Computed values

When a sheet of W2SeTe3 (+3% uniaxial strain in its plane, at right angles to a shortest lattice vector) is calculated with DFT-r2SCAN, the energy relative to the unstrained structure is 8.990 meV atom⁻¹ and the σ<sub>2D</sub> (uniaxial, tensile positive) is 2.684 N/m. We ran GFN1-xTB (tight binding) on rock-salt InN (Fm-3m) (-1.6% uniaxial strain along [001]) and found that its volume per atom is 14.2 Å³ per atom. Experimentally, unstrained InN (P63mc) has a volume of 15.39 Å³/atom (diffraction). We ran DFT-PBE on ZnRuP2 (R3m) (+0.8% biaxial strain in the (0001) plane) and found that its calculated bandgap is 0.00 eV. When Sr<sub>2</sub>RuNbO<sub>6</sub> (No. 123) is calculated with vdW-DF-C09 (remark: doubtful), the magnetization M is 0.07 Bohr magnetons per atom. When ordered In<sub>0.125</sub>Al<sub>0.875</sub>N (No. 8) (-0.8% uniaxial deformation along [100]) is calculated with PET-OMat-S (machine-learned potential), the energy relative to the unstrained structure is 0.630 meV atom⁻¹ and the tension-positive uniaxial stress is -2.257 GPa. We ran DFT-PBE on CaZn<sub>3</sub>O<sub>4</sub> (No. 160) and found that its E<sub>form</sub> is -1.68 eV/atom. When Ti<sub>3</sub>VO<sub>8</sub> (No. 12) is calculated with DFT-PBE, the distance from vanadium to the closest atom in its first coordination shell is 1.927 angstrom and the maximum first-shell V–neighbour separation r<sub>max</sub> is 1.962 angstrom. We ran MACE-MPA-0 (machine-learned potential) on ordered Sr<sub>0.5</sub>Ca<sub>0.5</sub>O (No. 166) (remark: without LO-TO splitting) and found that its top zone-centre optical mode is 429 cm^-1. When ordered Al<sub>0.5</sub>Ga<sub>0.5</sub>P<sub>0.5</sub>As<sub>0.5</sub> (No. 26) (pressurized to 0.5 GPa) is calculated with DFT-PBEsol (remark: without LO-TO splitting), the top zone-centre optical mode is 433 cm^-1. When ordered Cd<sub>0.5</sub>Zn<sub>0.5</sub>S<sub>0.5</sub>Se<sub>0.5</sub> (No. 156) (ε<sub>biax</sub> = -1.5% in the (0001) plane) is calculated with DFT (LDA), the energy relative to the unstrained structure is 3.841 meV atom⁻¹ and the mean in-plane stress σ<sub>∥</sub> (positive = tensile) is -1.732 GPa. We ran PET-OMAD-S (machine-learned potential) on HfTi3Si3Ge (Pm) (+2.4% biaxial strain in the (010) plane) and found that its energy relative to the unstrained structure is 12.58 meV atom⁻¹ and its mean in-plane stress σ<sub>∥</sub> (positive = tensile) is 5.231 GPa. When rock-salt VN (Fm-3m) is calculated with DFT-r2SCAN, the ρ<sub>calc</sub> is 6.234 g/cm^3, the mean distance to the closest neighbouring atom is 2.053 angstrom, the cell length a is 4.106 angstrom and the average of the 6 shortest interatomic distances from the N site is 2.053 angstrom. In experiments on it, the density is 6.13 g/cm³ (rock-salt (B1), theoretical density from lattice constant) and a = 4.14 Å (cF8).